Computed values

LDA predicts that hexagonal YSi$_{2}$ (same cell size and shape as YGa$_{2}$) has a D(E) averaged from about 0.2 eV below to about 0.2 eV above E$_{F}$ of 0.624 states/eV per atom and a Fermi-surface average of v$_{F}$ of 6.734 10⁵ m/s.
PET-OMAD-S (machine-learned potential) predicts that BPSe$_{4}$ in I$\bar{4}$ has a softest optical mode frequency at q = 0 (negative if unstable) of 69.04 cm⁻¹, an orientation-averaged phonon thermal conductivity at 300 K of 4.695 W m⁻¹ K⁻¹, a lattice thermal conductivity perpendicular to the c axis at 300 K of 4.438 W m⁻¹ K⁻¹, a lattice contribution to the c-axis thermal conductivity at 300 K of 5.207 W m⁻¹ K⁻¹ and a κ$_{l}$,avg (300 K, no isotope scattering) of 4.838 W m⁻¹ K⁻¹.
GGA-PBEsol gives xenotime YPO$_{4}$ in I4$_{1}$/amd a Hill shear modulus of 63.94 GPa, a polycrystalline Young's modulus (Hill) of 167.5 GPa, a single-crystal elastic constant C11 of 271.3 GPa, a single-crystal elastic constant C12 of 31.29 GPa and a single-crystal elastic constant C13 of 97.68 GPa.
GGA-PBEsol gives alpha-Sn in Fd-3m (+1.5% biaxial strain in the (001) plane) a V/N of 35.3 Å³ per atom. When unstrained Sn (Fd-3m) is measured, the volume is 34.19 Å³/atom (diffraction).
PET-OMat-S (machine-learned potential) predicts that Mo3Ir in P-6m2 has a V/N of 15.6 Å³ per atom.
GGA-PBEsol predicts that PdIn in Pm-3m has a D(E) averaged from about 0.2 eV below to about 0.2 eV above E$_{F}$ of 0.346 states/eV per atom, a Fermi-surface average of v$_{F}$ of 10.05 10⁵ m/s, a direction-averaged Drude plasma frequency of 7.791 eV and an orientation-averaged ρλ product of 8.869 10⁻¹⁶ Ω m².
GGA-PBEsol gives CaSi$_{2}$Ge$_{2}$ in P$\bar{3}$m1 (same cell size and shape as CaAl$_{2}$Ge$_{2}$) a D(E) averaged from about 0.2 eV below to about 0.2 eV above E$_{F}$ of 0.311 states/eV per atom, a direction-averaged Drude plasma frequency of 4.840 eV, a Drude ħω_p (ab-plane component) of 4.997 eV, a bare c-axis plasma frequency ω$_{p}$,c of 4.512 eV, an orientation-averaged ρλ product of 17.79 10⁻¹⁶ Ω m² and an ab-plane ρ × λ of 18.03 10⁻¹⁶ Ω m².
PBE+D3 predicts that ZnTe in F-43m (+2% uniaxial strain along [111]) has a V/N of 28.8 Å³ per atom. As measured, unstrained ZnTe (F-43m) has a volume of 28.22 Å³/atom (diffraction).